First-principles data

ordered Hf0.5Zr0.5N (P-6m2), neutral Hf-site vacancy (V_Hf), calculated in a cell of 36 atoms by PBE => average DOS within approximately ±0.4 eV of the Fermi level 0.272 states/eV per atom
rhombohedral cadmium metastannate by PBEsol => E_f -1.5 eV per atom
VMnC (I-4m2) by PBEsol => E_f -0.2 eV per atom
In2Bi (P-6m2) by PBEsol => atomic volume 28 Å3/atom
Pt2ZnCoO4 (P2/m), P incorporated on the O sublattice (P_O) (next to 1 Co, 1 Pt and 2 Zn), 1-in-16 replacement by PBEsol => lattice parameter along the a axis 5.093 Å, cell length b 2.822 Å, unit-cell edge length c 6.319 Å, mean distance between the dopant and its 4 nearest neighbours 2.169 Å, change in cell volume per atom 2.866 %
La2Ni2In (P4/mbm) by PBEsol => average DOS within approximately ±0.2 eV of the Fermi level 0.657 states/eV per atom
calcium chloride (Fm-3m), (110) face, 9.4 Å thick film by HSEsol => calculated E_g^dir 5.808 eV [experiment: bulk CaCl2 (Pnnm): band gap = 10.5 eV (single crystal, XPS and quantum yield)]
beta-AlNi, (110) face, 4.1 Å thick film by PBE => average DOS within approximately ±0.2 eV of the Fermi level 0.715 states/eV per atom
Cs2LiCl3 (Cmcm) by PET-OMAD-S (machine-learned potential) => E_f -2.0 eV per atom
ordered ZnS0.5Se0.5 (P3m1), (11-20) face, 7.8 Å thick film by HSE06@PBE => calculated E_g^dir 3.489 eV
orthorhombic zinc germanium nitride, (100) face, 13.8 Å thick film by PBE+D3(BJ) => ionization potential 5.5 eV
RuAl2 (P-3m1), (10-10) surface, 4.9 Å film by r2SCAN => calculated energy band gap 0.0 eV [experiment: bulk RuAl2 (Fddd): band gap = 0.3 eV (polycrystal, 95% dense, Arrhenius fit of resistivity above 500 K)]
Ge5Si (R3), neutral Ge-site vacancy (V_Ge) (site 6 of 6), calculated in a cell of 24 atoms by PBE => avg. 1NN radial relaxation around the defect (+ outward, − inward) -0.335 Å, largest displacement of a host atom 0.348 Å
GeSi3C3Sn (P3m1), In incorporated on the Ge sublattice (In_Ge), 1-in-4 replacement by PBEsol => substitutional energy 0.1 eV
CuPt-ordered Ga2PAs (R3m), neutral Ga-on-As antisite, 28-atom cell, from the pure elements by PBEsol+D3(BJ) => formation energy 2.2 eV
YTaC2 (R-3m), Hf substituting for Ta, 1 in 7 by r2SCAN => average DOS within approximately ±0.4 eV of the Fermi level 0.185 states/eV per atom
ordered ZnS0.25Se0.25Te0.5 (Pm) by PET-OMat-S (machine-learned potential) => E_f -0.6 eV per atom
Ti2NP (R-3m), (11-20) face, 4.8 Å thick film by LDA => workfunction 4.5 eV
TaW2ZrSe6S2 (Pm) by r²SCAN+D3(BJ) => calculated energy band gap 0.0 eV
ordered LiFeP0.5As0.5 (P4mm), Mg incorporated on the Li sublattice (Mg_Li) (next to 4 As, 4 Fe and 1 P), 6.25% Mg-doped by PBEsol => average DOS within approximately ±0.4 eV of the Fermi level 0.533 states/eV per atom
Ta2Nb2C3 (R3m), Mo incorporated on the Nb sublattice (Mo_Nb) (3-fold site), 1-in-8 replacement by PET-OMat-S (machine-learned potential) => substitutional energy 0.7 eV
GaAl2N3 (P3m1), neutral N-site vacancy (V_N) (next to 4 Al), relative to the pure elements, supercell of 24 atoms by PBEsol => formation energy 5.6 eV
orthorhombic NaH2N by PET-OMAD-S (machine-learned potential) => atomic volume 11 Å3/atom [experiment: volume = 11.79 Å³/atom (diffraction)]
KMo2AgC2 (P-6m2), neutral Mo-site vacancy (V_Mo), relative to the pure elements, supercell of 24 atoms by LDA (remark: doubtful: it includes the strain energy of another functional's geometry) => formation energy 2.7 eV
calcium disilicide (C2/m), Sr incorporated on the Ca sublattice (Sr_Ca), 1-in-12 replacement by PET-OMat-S (machine-learned potential) => substitutional energy 0.3 eV
CaCd2P2 (P-3m1), (11-20) face, 6.4 Å thick film by r2SCAN => surface energy σ 0.9 J/m^2
ordered Sn0.125Ge0.625Si0.25 (P3m1), Ga incorporated on the Sn sublattice (Ga_Sn), 1-in-4 replacement by PBE => substitutional energy -0.2 eV
Ti3Co2PtGeSi2 (Amm2) by PET-OMat-S (machine-learned potential) => G_H 82.15 GPa, modulus of elasticity (Hill average) 212.5 GPa, largest normal-mode wavenumber at the simulation cell's Brillouin-zone center 409.0 cm^-1, mixing energy relative to Ti3Co3GeSi2 and Ti3Pt3GeSi2 in the P31m structure -10.60 meV per atom, ν (Hill average) 0.294, polycrystalline longitudinal elastic wave velocity v_l 6.029 km/s
Mg6As2BiSb (Fmm2) by PET-MAD-S 1.6 (machine-learned potential) => bulk modulus B 41 GPa
Ti2WSi6 (C2/m) by PBEsol => E_f -0.5 eV per atom
TiSn3S4Se4 (R3m) by LDA => atomic volume 23 Å3/atom
KO4I (I4_1/a), (001) face, 6.5 Å thick film by PBE => mean NN distance 1.976 Å, geometric slab thickness excluding atomic radii 5.240 Å, minimum atomic pair distance r_min 1.794 Å